Simulation summary

PdSnS4 (C2/m) was studied in rVV10, where its V/N equals 21.3 Å³ per atom.
Within HSE06 hybrid DFT, SnPbCd2SeTe3 (Pm) is found to have a calculated bandgap of 1.16 eV.
Hf2V3Pt (R-3m) was studied in revTPSS (remark: doubtful: it includes the strain energy of another functional's geometry), where its ΔH_f equals -0.45 eV/atom.
ZrTiPd (Cmcm) was studied in PET-OMat-S (machine-learned potential), where its transverse wave speed c_T in a polycrystalline solid equals 2.318 km/s and its Θ_D (elastic) equals 294.8 K.
Mg3Zn2Sn (P4/mmm) was studied in optB86b-vdW (remark: doubtful: it includes the strain energy of another functional's geometry), where its ΔH_f equals -0.10 eV/atom.
Within SevenNet-0 (machine-learned potential), BaPbSn2F8 (Imm2) is found to have a V/N of 19.1 Å³ per atom.
RbCdCl3 (P6_3/mmc) (-0.75% biaxial strain in the (10-10) plane) was studied in HSE06 hybrid DFT, where its calculated bandgap equals 4.92 eV.
V2Sn (I4/mmm) was studied in r2SCAN+SOC, where its density of states N(E) averaged over approximately E_F ± 0.2 eV equals 0.638 states/eV per atom and its mean magnitude of the group velocity on the Fermi surface equals 3.325 10⁵ m/s.
NaInSeTe (I212121) was studied in GGA-PBEsol, where its length of lattice vector a equals 6.850 Å, its b equals 7.116 Å, its c equals 10.90 Å, its mass density equals 4.306 g/cm^3 and its average nearest-neighbour interatomic distance equals 2.716 Å.
Within optB86b-vdW, Lu3NbO7 (Cmcm) (on the lattice of La3NbO7) is found to have a calculated bandgap of 2.69 eV. Measurements on unstrained Lu3NbO7 (alloy, Fm-3m) find a band gap of 3.8 eV (absorption edge in optical transmission).
MoRh2Al (P4/mmm) was studied in vdW-DF-C09, where its calculated bandgap equals 0.00 eV.
Within DFT-LDA, TiNiGa (P-62m) (-1% biaxial strain in the (10-10) plane) is found to have a density of states N(E) averaged over approximately E_F ± 0.2 eV of 0.674 states/eV per atom.